Na2AuSb (Cmcm)
functional: DFT-PBE
average volume per atom: 26.4 Å³ per atom
measured: volume 25.62 Å³/atom (diffraction)

alpha-titanium nitride bromide (Pmmn), two-dimensional crystal, 2 layers
functional: DFT-PBEsol
computed lowest direct band-gap energy E_dir: 0.549 eV